NbSiC2 (P3m1, No. 156)
functional: PET-OMat-S (machine-learned potential)
modulus of rigidity (Hill average): 56.52 GPa
VRH Young's modulus: 153.9 GPa
elastic stiffness coefficient c11: 311.7 GPa
elastic stiffness coefficient c12: 106.6 GPa
elastic stiffness coefficient c13: 119.2 GPa
elastic stiffness coefficient c33: 365.8 GPa

Ga3P2N (Cmc21), +1.6% uniaxial strain along [001]
functional: MACE-MPA-0 (machine-learned potential)
V/N: 17.5 Å3/atom

Os2RbO6 β-pyrochlore, -3% uniaxial deformation along [001]
functional: PBEsol
density of states N(E) averaged over approximately E_F ± 0.4 eV: 0.609 states/eV per atom
energy relative to the unstrained structure: 7.529 meV atom⁻¹
tension-positive uniaxial stress: -5.294 GPa

TlInNSb (P3m1, No. 156)
functional: PET-OMat-S (machine-learned potential)
elastic stiffness coefficient c44: 0.45 GPa
Poisson's ratio ν_H in the Hill approximation: 0.433

CoFe6Mn (P4/mmm, No. 123)
functional: TPSS
calculated VBM–CBM gap: 0.00 eV

SnSi2Ge3 (Cm), Cm order
functional: PBE
energy relative to the ordered Imm2 structure: 14.41 meV atom⁻¹

Re2VSr4O12 (R-3, No. 148)
functional: r2SCAN
magnetic moment per atom: 0.16 μB per atom

Ta2NbN3 (P-62m)
functional: PBE
E_form: -1.18 eV atom⁻¹

In4Sb3I3 (P2/m, No. 10), biaxial ε_∥ = -0.75%, (001) plane
functional: PBEsol
DOS at E_F: 0.326 states/eV per atom
energy relative to the unstrained structure: 0.532 meV atom⁻¹
⟨σ_∥⟩ (tension positive): -0.352 GPa

SnInLi2 (Fm-3m, No. 225), external pressure of 2 GPa
functional: WC
remark: doubtful
density of states N(E) averaged over approximately E_F ± 0.2 eV: 0.271 states/eV per atom
Fermi-surface average of v_F: 11.53 10⁵ m/s

CuAu-I-type MnPt, at 10 GPa, starting from the P4/mmm structure
functional: LAK
magnetic moment per atom: 2.24 μB per atom

ordered Sn0.75Si0.25O2 (Cmmm, No. 65), external pressure of 10 GPa
functional: LDA
V/N: 10.5 Å3/atom

ZrCl4 (P2/c), at 2 GPa
functional: r2SCAN+D3(BJ)
remark: doubtful
directional harmonic mean hole mass ⟨1/m_h*⟩⁻¹: 1.422 m0

H4AlNF4 (I4/mcm, No. 140)
functional: PET-MAD-S 1.6+D3(BJ) (machine-learned potential)
V/N: 8.0 Å3/atom
observed: H4AlNF4 (P42/mbc): volume = 8.12 Å³/atom (diffraction)

Al2NiRu (P4/mmm, No. 123), biaxial ε_∥ = -0.8%, (001) plane
functional: PBE
out-of-plane strain ε_⊥ for the (001) orientation: 0.618 %

rock-salt ZnO (Fm-3m)
functional: PBEsol+D3(BJ)
calculated lowest direct bandgap: 2.478 eV
observed: ZnO (P63mc): band gap = 3.44 eV (0 K, direct)